compound & space group & system & method & remark & calculated E$_{gap}$ [eV] & measured \\
\hline
Hf2Ta3Pt & R-3m & on the lattice of Hf2V3Pt & WC & - & 0.00 & - \\
AuBa$_2$O$_2$Cl & R$\bar{3}$m, no. 166 & - & LDA & - & 2.25 & - \\
O & P4$_2$/mnm, no. 136 & under an applied pressure of 4.5 GPa & QSGW & - & 8.07 & - \\
FeAsS & P21/c & at 4.5 GPa & AM05 & - & 0.70 & FeAsS (P21/c) at ambient pressure: band gap 0.78 eV \\
Zn$_2$Cu$_4$Si$_2$Se$_5$S$_3$ & P1, no. 1 & - & r2SCAN & - & 1.27 & - \\
black phosphorus (P) & - & +1.5% shear, axes [100] and [001] & rVV10 & - & 0.00 & unstrained P (black phosphorus (orthorhombic), Cmce): band gap 0.33 eV (4.4 K, scanning tunneling spectroscopy) \\
PbGe$_3$Si$_8$ & P3m1, no. 156 & - & TASK & - & 0.00 & - \\
HfAg$_2$Cs$_2$S$_4$ & C222, no. 21 & - & rev-vdW-DF2 & - & 2.01 & - \\
CuScCaTe$_3$ & P2$_1$/m, no. 11 & - & PBEsol & doubtful: the gap is so narrow that the bands may be crossed or inverted & 0.08 & - \\
Ga$_4$In$_2$AuAgLa$_2$ & C2, no. 5 & (001) plane strained biaxially by +1.6%, remaining dimensions unchanged & HSEsol+SOC & - & 0.00 & - \\
cristobalite-type PNO & I2$_1$2$_1$2$_1$, no. 24 & - & revTPSS & - & 5.47 & - \\
KPN₂ & Fd3̄m, #227 & - & HSE06 & - & 3.85 & - \\
GeTiO$_4$ & Cmmm, no. 65 & - & vdW-DF & - & 1.03 & - \\
LaSCl & Pnma, no. 62 & - & HISS+SOC & - & 3.02 & - \\
PtTeO$_4$ & I$\bar{4}$, no. 82 & - & TASK & - & 0.94 & - \\
InAg$_3$ & P6$_3$/mmc, no. 194 & in the unit cell of Pd$_3$In & HSEsol+SOC & - & 0.00 & - \\